DFT results

Li2ThN2 in P-3m1 / PET-OMat-S (machine-learned potential) / G_VRH 63.41 GPa / Young's modulus (Voigt–Reuss–Hill average) 159.8 GPa / C11 224.6 GPa / C12 67.19 GPa / C13 59.32 GPa / C33 183.9 GPa
V2CrCo9 in #123 / MACE-MPA-0 (machine-learned potential) / G_VRH 121.0 GPa / Young's modulus (Voigt–Reuss–Hill average) 306.2 GPa / C11 327.8 GPa / C12 161.4 GPa / C13 162.3 GPa / C33 326.7 GPa
Hf3Zr2TiCu6 in #35 / PET-MAD-S 1.6 (machine-learned potential) / G_VRH 46.49 GPa / Young's modulus (Voigt–Reuss–Hill average) 123.0 GPa / ν_VRH 0.322 / v_L (polycrystal) 4.295 km/s / shear sound speed (polycrystalline) 2.199 km/s / Debye temperature from elastic constants 288.0 K
K2SrSb2O7 in #139 / MACE-MPA-0 (machine-learned potential) / G_VRH 47.76 GPa / Young's modulus (Voigt–Reuss–Hill average) 114.2 GPa / C11 195.6 GPa / C12 35.62 GPa / C13 24.45 GPa / C33 70.50 GPa
BeMg3TeS3 in #38 / PET-OMAD-S+D3(BJ) (machine-learned potential) / G_VRH 18.58 GPa / Young's modulus (Voigt–Reuss–Hill average) 50.40 GPa / ν_VRH 0.356 / v_L (polycrystal) 5.350 km/s / shear sound speed (polycrystalline) 2.527 km/s / Debye temperature from elastic constants 303.0 K
Zn4HgS2Te3 in Cm / Stillinger-Weber (force field) / G_VRH 27.93 GPa / Young's modulus (Voigt–Reuss–Hill average) 74.51 GPa / ν_VRH 0.334 / v_L (polycrystal) 4.379 km/s / shear sound speed (polycrystalline) 2.187 km/s / Debye temperature from elastic constants 247.0 K
CoPdAuAgSn4 in Cm / PET-OMat-S (machine-learned potential) / G_VRH 20.12 GPa / Young's modulus (Voigt–Reuss–Hill average) 55.63 GPa / ν_VRH 0.383 / v_L (polycrystal) 3.376 km/s / shear sound speed (polycrystalline) 1.473 km/s / Debye temperature from elastic constants 179.1 K
AgGaTe2 in #122 / PET-MAD-S 1.6 (machine-learned potential) / G_VRH 16.72 GPa / Young's modulus (Voigt–Reuss–Hill average) 44.66 GPa / C11 61.09 GPa / C12 40.53 GPa / C13 37.85 GPa / C33 54.68 GPa
Pt2Al in #139 / PET-MAD-S 1.6 (machine-learned potential) / G_VRH 73.37 GPa / Young's modulus (Voigt–Reuss–Hill average) 193.9 GPa / ν_VRH 0.321 / v_L (polycrystal) 4.202 km/s / shear sound speed (polycrystalline) 2.157 km/s / Debye temperature from elastic constants 294.0 K
NaBaSrO6At in #216 / GGA-PBEsol / G_VRH 24.62 GPa / Young's modulus (Voigt–Reuss–Hill average) 67.19 GPa / C11 165.5 GPa / C12 41.24 GPa / C44 11.72 GPa
Ti5Fe3 in #65 / GGA-PBEsol / G_VRH 50.36 GPa / Young's modulus (Voigt–Reuss–Hill average) 137.9 GPa / ν_VRH 0.369 / v_L (polycrystal) 6.166 km/s / shear sound speed (polycrystalline) 2.812 km/s / Debye temperature from elastic constants 398.7 K
double perovskite Ba2MnWO6 / MACE-MPA-0 (machine-learned potential) (remark: not the ground state) / G_VRH 54.43 GPa / Young's modulus (Voigt–Reuss–Hill average) 142.9 GPa / C11 184.1 GPa / C12 98.69 GPa / C44 64.00 GPa / ν_VRH 0.313
V11Co in #71 / MEAM (force field) / G_VRH 52.43 GPa / Young's modulus (Voigt–Reuss–Hill average) 141.7 GPa / ν_VRH 0.351 / v_L (polycrystal) 5.994 km/s / shear sound speed (polycrystalline) 2.872 km/s / Debye temperature from elastic constants 404.0 K
Mo3Pt5 in Pbam / MEAM (force field) / G_VRH 80.51 GPa / Young's modulus (Voigt–Reuss–Hill average) 218.9 GPa / relative energy E_rel (reference: P4/mmm structure) -40.23 meV per atom / ν_VRH 0.360 / v_L (polycrystal) 4.558 km/s / shear sound speed (polycrystalline) 2.134 km/s
CsLuZnF6 in #149 / GGA-PBEsol / G_VRH 12.14 GPa / Young's modulus (Voigt–Reuss–Hill average) 32.32 GPa / C11 63.61 GPa / C12 36.84 GPa / C13 19.04 GPa
BiMoN3 in #40 / PET-OMAD-S (machine-learned potential) / G_VRH 47.07 GPa / Young's modulus (Voigt–Reuss–Hill average) 121.0 GPa / ν_VRH 0.286 / v_L (polycrystal) 4.612 km/s / shear sound speed (polycrystalline) 2.525 km/s / Debye temperature from elastic constants 335.4 K
Al5PAs3Sb in Imm2 / PET-OMAD-S (machine-learned potential) / G_VRH 34.39 GPa / Young's modulus (Voigt–Reuss–Hill average) 87.98 GPa / ν_VRH 0.279 / estimated Vickers hardness (empirical correlation) 5.193 GPa / v_L (polycrystal) 5.568 km/s / shear sound speed (polycrystalline) 3.082 km/s
CoIrAgAl3 in I4/mmm / PET-OMat-S (machine-learned potential) / G_VRH 57.32 GPa / Young's modulus (Voigt–Reuss–Hill average) 151.3 GPa / C11 244.1 GPa / C12 83.08 GPa / C13 118.7 GPa / C33 152.3 GPa
LaAsO3 in #160 / MACE-MPA-0 (machine-learned potential) / G_VRH 8.83 GPa / Young's modulus (Voigt–Reuss–Hill average) 24.95 GPa / C11 95.35 GPa / C12 76.12 GPa / C13 30.28 GPa / C33 40.68 GPa
TiAl8 in I4/mmm / PET-OMat-S (machine-learned potential) / G_VRH 13.97 GPa / Young's modulus (Voigt–Reuss–Hill average) 39.84 GPa / C11 107.6 GPa / C12 89.66 GPa / C13 64.38 GPa / C33 153.8 GPa
HfCo2Ni2In3 in #115 / MACE-MPA-0 (machine-learned potential) / G_VRH 50.90 GPa / Young's modulus (Voigt–Reuss–Hill average) 135.4 GPa / C11 220.8 GPa / C12 61.70 GPa / C13 117.0 GPa / C33 162.2 GPa
Cs4RbAuO2Se in #123 / SevenNet-l3i5 (machine-learned potential) / G_VRH 6.59 GPa / Young's modulus (Voigt–Reuss–Hill average) 17.82 GPa / C11 33.47 GPa / C12 8.49 GPa / C13 12.55 GPa / C33 51.50 GPa
CsRbCa2Bi2 in P4mm / PET-MAD-S 1.6 (machine-learned potential) / G_VRH 10.45 GPa / Young's modulus (Voigt–Reuss–Hill average) 25.62 GPa / C11 37.07 GPa / C12 2.25 GPa / C13 9.13 GPa / C33 25.21 GPa
CoNi5 in #12 / MEAM (force field) / G_VRH 93.10 GPa / Young's modulus (Voigt–Reuss–Hill average) 241.0 GPa / ν_VRH 0.294 / v_L (polycrystal) 5.992 km/s / shear sound speed (polycrystalline) 3.236 km/s / Debye temperature from elastic constants 483.9 K
ordered Cd0.25Mg0.75Se in #121 / r²SCAN / G_VRH 17.19 GPa / Young's modulus (Voigt–Reuss–Hill average) 46.34 GPa / C11 63.70 GPa / C12 44.25 GPa / C13 44.16 GPa
Au2AgZn in #123 / SevenNet-l3i5 (machine-learned potential) / G_VRH 10.27 GPa / Young's modulus (Voigt–Reuss–Hill average) 29.98 GPa / C11 128.4 GPa / C12 119.8 GPa / C13 114.5 GPa / C33 144.4 GPa
Co2Pt3Ni2 in #107 / EAM (force field) / G_VRH 55.55 GPa / Young's modulus (Voigt–Reuss–Hill average) 151.8 GPa / C11 302.4 GPa / C12 153.1 GPa / C13 179.3 GPa / C33 178.4 GPa
C5H3At2N in #42 / rVV10 / G_VRH 5.51 GPa / Young's modulus (Voigt–Reuss–Hill average) 14.71 GPa / ν_VRH 0.336
Li3SbO4 in #218 / MACE-MPA-0 (machine-learned potential) / G_VRH 15.20 GPa / Young's modulus (Voigt–Reuss–Hill average) 41.41 GPa / C11 112.5 GPa / C12 19.06 GPa / C44 5.45 GPa / ν_VRH 0.362
PbLaFeSnO6 in #7 / GGA-PBEsol (remark: not the ground state) / G_VRH 63.60 GPa / Young's modulus (Voigt–Reuss–Hill average) 168.7 GPa / max. atomic spin moment m_s 3.859 μB / ν_VRH 0.326 / v_L (polycrystal) 5.556 km/s / shear sound speed (polycrystalline) 2.821 km/s
Al4B3P7 in Imm2 / PET-OMat-S (machine-learned potential) / G_VRH 68.18 GPa / Young's modulus (Voigt–Reuss–Hill average) 168.3 GPa / ν_VRH 0.234 / estimated Vickers hardness (empirical correlation) 10.30 GPa / v_L (polycrystal) 8.775 km/s / shear sound speed (polycrystalline) 5.167 km/s
CrSi2 in #70 / GGA-PBEsol / G_VRH 146.9 GPa / Young's modulus (Voigt–Reuss–Hill average) 357.6 GPa / ν_VRH 0.217 / v_L (polycrystal) 8.866 km/s / shear sound speed (polycrystalline) 5.331 km/s / Debye temperature from elastic constants 775.9 K [experimental value: CrSi2 (P6222): shear modulus 153.3 GPa (single crystal), Young's modulus 347 GPa, Poisson's ratio 0.16 (single crystal), Debye temperature 793 K (single crystal, from elastic constants, from the single-crystal elastic constants of Nakamura)]